First-principles data

- orthorhombic Co1 Pt2 W1 in #63, at 6 GPa: r2SCAN+rVV10 (remark: doubtful) orbital moment of the most magnetic element 0.058 Bohr magnetons
- orthorhombic thiophosphoryl fluoride in #31, at 8 GPa: r2SCAN+D3(BJ) calculated lowest direct bandgap 5.418 eV
- monoclinic La4 P2 Se1 V1 in #10: r²SCAN (remark: not the ground state) calculated energy gap 0.00 eV
- tetragonal Fe1 Ir1 Pt6 in #139, -1% biaxial strain in the (001) plane: GGA-PBEsol density of electronic states g(E) within roughly 0.2 eV on either side of the Fermi level 0.897 states/eV per atom, spin polarization near E$_F$ 6.08 %, maximum local spin moment 3.120 Bohr magnetons, magneto-crystalline anisotropy energy per atom (positive values indicate an easy axis) -0.350 meV per atom, E$_{MCA}$/V (easy axis positive) -3.890 MJ/m³, orbital moment of the most magnetic element 0.080 Bohr magnetons
- TaMo3S8 in Imm2: rev-vdW-DF2 density of electronic states g(E) within roughly 0.4 eV on either side of the Fermi level 0.281 states/eV per atom
- monoclinic Ni5 Pd1 in #12, spins ferromagnetic: SOGGA net magnetization 0.58 Bohr magnetons per atom
- tetragonal dichromium nitride in #136: LDA density of electronic states g(E) within roughly 0.2 eV on either side of the Fermi level 1.227 states/eV per atom
- Pd9AlSn2 in P4/mmm: N12 formation enthalpy -0.60 eV per atom
- tetragonal iron monophosphide in #139: PET-OMat-S (machine-learned potential) G$_H$ 37.05 GPa, isotropic Young's modulus in the Voigt–Reuss–Hill (VRH) scheme 104.8 GPa, Poisson's ratio (Voigt–Reuss–Hill average) 0.415, isotropic aggregate V$_P$ 6.572 km/s, transverse wave speed c$_T$ in a polycrystalline solid 2.505 km/s, elastic Debye temperature θ$_D$ 367.4 K
- monoclinic ordered Hf$_{0.5}$Zr$_{0.5}$O$_2$ in #6: GGA-PBEsol unit cell dimension a 3.778 Å, lattice parameter b 3.431 Å, c 5.157 Å, ρ 8.290 g/cc, mean NN distance 2.073 Å, ∠(a, c) of the conventional cell 90.20 degrees
- orthorhombic Ir1 Si1 Zr1 in #62: GGA-PBEsol B$_0$ 218 GPa
- NbRu2Al in Pm-3m: HSE density of electronic states g(E) within roughly 0.4 eV on either side of the Fermi level 0.173 states/eV per atom
- tetragonal Al4 Au3 Ru1 in #123: LDA formation enthalpy -0.41 eV per atom
- cubic Pd1 Sc2 Zn1 in #225: PET-MAD-S 1.6 (machine-learned potential) formation enthalpy -0.68 eV per atom
- Rb2LaReN4 in I-4: r²SCAN cell volume per atom 21.5 Å³/atom
- trigonal S5 Se2 Sn4 Te1 in #156: rev-vdW-DF2 cell volume per atom 24.8 Å³/atom
- σ-nickel pyrophosphate: r²SCAN (remark: not the ground state) net magnetization 0.36 Bohr magnetons per atom
- Sn4S2OSe3Te2 in Pm, +1.6% biaxial strain in the (001) plane: rev-vdW-DF2 calculated energy gap 0.00 eV
- hexagonal In3 Sn1 in #194: GGA-PBEsol formation enthalpy 0.01 eV per atom
- trigonal B4 Ga3 In1 Se8 in #156: r2SCAN+D3(BJ) directionally averaged hole effective mass (harmonic mean) 0.440 m0
- rhombohedral C2 Ni1 O6 Pb1 in #166: LAK calculated energy gap 2.68 eV
- C16H4Cl4N4 in P-1, at 1 GPa: rVV10 cell volume per atom 11.7 Å³/atom [experiment: C16H4Cl4N4 (P-1) at ambient pressure: volume = 12.89 Å³/atom (296 K, diffraction)]
- rhombohedral magnesium cyanamide in #166, -0.5% biaxial strain in the (11-20) plane: HSE06+BSE exciton binding energy (lowest direct state) 1.345 eV, 589 nm refractive index with excitonic contributions included 1.940
- orthorhombic Ni5 Ru1 in #38, +3.6% biaxial strain in the (010) plane: HSE (remark: doubtful: the cells may be in different spin or electronic states, so their differences needn't come from the stated change) density of electronic states g(E) within roughly 0.2 eV on either side of the Fermi level 0.406 states/eV per atom, spin polarization near E$_F$ -38.40 %, maximum local spin moment 1.232 Bohr magnetons
- monoclinic Al1 As1 S2 in #13, at 1.5 GPa: r²SCAN unit cell dimension a 7.898 Å, lattice parameter b 3.391 Å, c 5.886 Å, ρ 3.614 g/cc, mean NN distance 2.393 Å, shortest As–X distance (X in the first shell) 2.511 Å
- rhombohedral C1 O1 Se1 in #160, at 2 GPa: r2SCAN+D3(BJ) cell volume per atom 19.3 Å³/atom
- tetragonal Cr1 Pt6 Zr1 in #123, on the lattice of VCrPt6: BEEF-vdW density of electronic states g(E) within roughly 0.2 eV on either side of the Fermi level 0.901 states/eV per atom, spin polarization near E$_F$ 54.33 %, maximum local spin moment 2.902 Bohr magnetons
- Mo2Al3 in I4/mmm, at 3 GPa: GGA-PBEsol R at 589 nm 56.23 %, real refractive index (589 nm) 3.038, 589 nm extinction coefficient 3.385, real refractive index (193 nm) 1.904, 193 nm extinction coefficient 3.019
- tetragonal Ni1 P2 U1 in #129: r²SCAN net magnetization 0.35 Bohr magnetons per atom
- trigonal Al1 Ga2 Pt2 Sc1 in #164: PET-MAD-S 1.6 (machine-learned potential) cell volume per atom 16.2 Å³/atom
- rhombohedral F6 Mo1 Ra1 in #166, +2% biaxial strain in the (11-20) plane, other dimensions held: GGA-PBEsol net magnetization 0.25 Bohr magnetons per atom
- hexagonal C2 Cr3 Ga1 in #194: GAM net magnetization 0.78 Bohr magnetons per atom